* CaWO4 [P2/c]: PBEsol (remark: without LO-TO splitting) highest optical phonon frequency at Γ 896 1/cm [experiment: CaWO4 (I41/a): highest zone-centre phonon = 911 cm⁻¹ (room-temperature Raman scattering)]